DFT results

| Formula | Symmetry | Case | Method | Remark | Calculated energy gap [eV] | experimental value |
|---|---|---|---|---|---|---|
| Fe2P-type Pd<sub>2</sub>Si | - | biaxially strained by -2% in the (10-10) plane | HISS | - | 0.0 | unstrained Pd2Si (P-62m): band gap 0 eV (a metal, no gap) |
| ordered Al<sub>0.5</sub>Ga<sub>1.5</sub>O<sub>3</sub> | R3, no. 146 | biaxially strained by +3% in the (0001) plane | HSE06@PBE | - | 4.5 | Al0.5Ga1.5O3 (alloy, monoclinic beta, C2/m): band gap 5.15 eV (film, XPS energy loss onset) |
| AsGa<sub>5</sub>N<sub>2</sub>P<sub>2</sub> | Imm2, no. 44 | +1% [010] uniaxial strain | DFT-PBEsol | - | 0.5 | - |
| Cl<sub>4</sub>GaHg | P-1, no. 2 | at 2 GPa | HSE06+D3 | - | 3.8 | - |
| Au<sub>2</sub>BaHfS<sub>4</sub> | I222, no. 23 | cell parameters taken from BaAu<sub>2</sub>HfSe<sub>4</sub> | optB86b-vdW | - | 1.6 | - |
| CsO2Cl | Cmcm | -1.5% biaxial strain in the (100) plane | mTASK | - | 4.6 | - |
| ordered Mg<sub>0.5</sub>Zn<sub>0.5</sub>O | C2/m, no. 12 | at 8 GPa | DFT-r2SCAN | - | 3.0 | Mg0.5Zn0.5O (alloy, P63mc): band gap 4.5 eV (film) |
| C8H32B6CrO2 | P21/c | at 3 GPa | rVV10 | not the ground state; doubtful: the cell isn't fully relaxed | 0.7 | - |
| S<sub>7</sub>Se<sub>3</sub>SnTi<sub>4</sub> | P3m1, no. 156 | cell parameters taken from Hf<sub>4</sub>SnS<sub>7</sub>Se<sub>3</sub> | HSE06+D3(BJ) | - | 0.9 | - |
| Co<sub>2</sub>GePd<sub>2</sub>Si | P4mm, no. 99 | - | HISS | - | 0.0 | - |
| C<sub>4</sub>Cl<sub>3</sub>CoGeO<sub>4</sub> | R3, no. 146 | - | HISS | - | 5.4 | - |
| C<sub>10</sub>H<sub>18</sub>Br<sub>2</sub>N<sub>4</sub>S<sub>2</sub>Sn | P-1, no. 2 | -2.4% [010] uniaxial strain | HISS | doubtful: the cells may differ in a second way, such as a distortion that only some of them made, so their differences needn't come from the stated change | 4.9 | - |